DFT results

Task: estimate the hybrid DFT (HSE06) result for Hf$_{2}$Mn$_{2}$CeO$_{8}$ (C2/m).
Answer: theoretical band gap 2.57 eV

Q: What does HSEsol give for In4SnS4 (Pa-3)?
A: The theoretical band gap is 2.18 eV.

Task: estimate the r2SCAN+rVV10 result for Al$_{4}$Rh$_{4}$Ba (P4/nmm).
Answer: theoretical band gap 0.00 eV

Task: estimate the DFT (r2SCAN) result for α-quartz silica.
Answer: theoretical band gap 6.59 eV
In experiments on it, the band gap is 9.0 eV (quartz, approximate).

Task: estimate the hybrid DFT (HSE06) result for TaNaTe$_{2}$ (P2$_{1}$/m).
Answer: theoretical band gap 0.00 eV

Task: estimate the hybrid DFT (HSE06) result for Ta$_{2}$Te$_{3}$ (P6$_{3}$/mmc).
Answer: theoretical band gap 0.00 eV

Task: estimate the r2SCAN+U result for VAl$_{2}$Li$_{2}$O$_{5}$ (P2/c).
Answer: theoretical band gap 2.84 eV

Task: estimate the DD-r2SCANH with spin-orbit coupling result for NaGaTe2 (I4/mcm).
Answer: theoretical band gap 0.95 eV

Q: What does hybrid DFT (HSE06) give for ReKN$_{2}$ (P6$_{3}$/mmc)?
A: The theoretical band gap is 0.30 eV.

Q: What does G0W0 with spin-orbit coupling give for PbSb2O6-type strontium metaantimonate?
A: The theoretical band gap is 5.68 eV.
Experiment gives it a band gap of 5.0 eV (powder, optical).

Q: What does DFT (r2SCAN) give for HfZrCN (P4/nmm)?
A: The theoretical band gap is 0.00 eV.

Task: estimate the DD-r2SCANH with spin-orbit coupling result for InLa$_{3}$O$_{6}$ (R$\bar{3}$).
Answer: theoretical band gap 5.96 eV